In experiments on unstrained SnS2 (CdI2 type, P-3m1), the smallest direct gap is 2.88 eV (single crystal, forbidden direct transitions, optical absorption). According to GW (G₀W₀@PBE), 2H-SnS2 [P-3m1] ((0001) plane strained biaxially by +1%) has a calculated smallest direct gap of 2.266 eV.
At the DFT (PBEsol) level, PbSb2O6 [P-31m] shows a mean electron mass of 0.40 m_e.
In the lab, ZrO2 (P42/nmc) shows a highest zone-centre phonon of 648 cm⁻¹ (tetragonal, powder, Raman spectroscopy). At the RPBE level, tetragonal ZrO2 (remark: without LO-TO splitting) shows a top optical phonon of 614 cm-1.
At the DFT (r2SCAN) level, a 2D sheet of MoTaSe2S2 shows a density of states within about 0.2 eV of the Fermi level of 0.437 states/eV per atom.
According to DFT (PBE), Al4NiPt3 [R3] (uniaxial ε_[11-20] = +3%, ε_⊥ = 0) (remark: doubtful) has a density of states within about 0.2 eV of the Fermi level of 0.221 states/eV per atom.
At the EAM (force field) level, Co6WTa [P4/mmm] shows a volume of 12.3 Å³/atom.
At the DFT (PBE) level, half-Heusler BiPtDy shows a volume of 26.0 Å³/atom.
At the DFT (r2SCAN) level, ordered Mg0.25Cd0.5Hg0.25S [Cm] shows a volume of 24.9 Å³/atom.
At the SCAN level, Cd3S2Se [Cm] shows a calculated band gap of 1.23 eV.
At the DFT (PBEsol) level, V2MnFe [P4/mmm] shows a lattice constant a of 2.839 Å, a lattice constant c of 5.649 Å, a density of 7.755 g/cm³ and a mean distance to the nearest neighbour of 2.451 Å.
At the PBE+D3 level, ordered Mg0.5Cd0.25Zn0.25O [Imm2] (remark: doubtful: it includes the strain energy of another functional's geometry) shows an energy of formation of -1.82 eV/atom.
When unstrained Bi2Mg2Ca (P-3m1) is measured, the volume is 29.57 Å³/atom (173 K, diffraction). At the r2SCAN+D3(BJ) level, Bi2Mg2Ca [P-3m1] (-1.5% strain applied along the [0001] axis) shows a volume of 29.3 Å³/atom.
According to DFT (PBE), a sheet of Bi2Ga2SeS3Te2 (remark: doubtful) has an ionization energy of 5.21 eV.
At the rSCAN level, CuTe [Fm-3m] shows a density of states within about 0.2 eV of the Fermi level of 0.484 states/eV per atom and a mean Fermi velocity of 9.523 10⁵ m/s.
At the DFT (PBEsol) level, PbSi5 [P3m1] (+2.4% uniaxial strain along [0001], other dimensions held) shows a density of states within about 0.2 eV of the Fermi level of 0.181 states/eV per atom, an energy relative to the unstrained cell of 5.591 meV/atom and a uniaxial stress, positive in tension of 3.075 GPa.
At the PET-OMat-S+D3(BJ) (machine-learned potential) level, ordered WS1.25Se0.75 [Cm] (ordered Cm structure with 55% unlike-atom pairs) shows a volume of 18.6 Å³/atom.
At the SevenNet-0 (machine-learned potential) level, Mn3NiCu2Al6 [P2/m] shows an energy of formation of -0.32 eV/atom.
According to rev-vdW-DF2, SnNiCuPd [Pmn21] has a volume of 14.4 Å³/atom.
At the DFT (LDA) level, Mn2CaTe3 [P-3m1] (remark: not the ground state) shows a net moment of 1.52 μB/atom.
According to DFT (PBE), SnAl2Co2La5 [Cmcm] has a net moment of 0.00 μB/atom.
When unstrained TiBaO3 (P4mm) is measured, the volume is 12.86 Å³/atom (diffraction). At the rigid-ion Morse (force field) level, tetragonal TiBaO3 [P4mm] ((100) plane strained biaxially by +1.5%) (remark: doubtful) shows a volume of 13.0 Å³/atom.
According to DFT (PBE), ordered Sc0.5Ga0.5N [P3m1] (shear strain of +3.6% between the [11-20] and [0001] directions) has a hole mass (harmonic mean over directions) of 0.962 m_e.
At the DFT (LDA) level, Nb5N6 [P63/mcm] ((11-20) plane strained biaxially by +3%) shows a strain normal to the (11-20) plane of -1.943 %.
At the CHGNet 0.3.0 (machine-learned potential) level, CdCuO2 [P4/mmm] shows a volume of 11.8 Å³/atom.
According to DFT (PBE), WNbCN [Pmm2] has a density of states within about 0.2 eV of the Fermi level of 0.116 states/eV per atom.
At the CHGNet 0.3.0 (machine-learned potential) level, CeOS [F-43m] (remark: without LO-TO splitting) shows a top optical phonon of 273 cm-1.
At the PET-OMAD-S (machine-learned potential) level, PtLi2Sb [F-43m] shows a volume of 15.5 Å³/atom.
At the PBE+U level, Gd2Pd3Ge2 [Pmma] shows a net moment of 2.10 μB/atom.
In the lab, Fe (Im-3m) shows a longitudinal speed of sound of 5950 m/s (298 K, electrolytic iron). In the lab, Fe (phase not stated) shows a transverse speed of sound of 3240 m/s (polycrystal, 293 K, isotropic, unbounded solid) and a Debye temperature of 467 K (calorimetric, approximate high-temperature limit). At the PET-OMat-S (machine-learned potential) level, austenite (Fe) (remark: not the ground state) shows a longitudinal speed of sound in a polycrystal of 5.154 km/s, a transverse speed of sound in a polycrystal of 3.328 km/s and an elastic Debye temperature of 499.2 K.
At the HSE06@PBE level, Sb2O5 [P21/c] shows a calculated smallest direct gap of 1.889 eV.
At the DFT (PBE) level, SnSiGe2 [C2/m] (-2% biaxial strain in the (001) plane) shows a longest distance from Ge to its first shell of neighbours of 2.675 Å and a strain normal to the (001) plane of 1.382 %.
According to DFT (PBEsol), Mo2NbSe4 [C2/m] (+3% strain applied along the [001] axis) has a volume of 18.5 Å³/atom.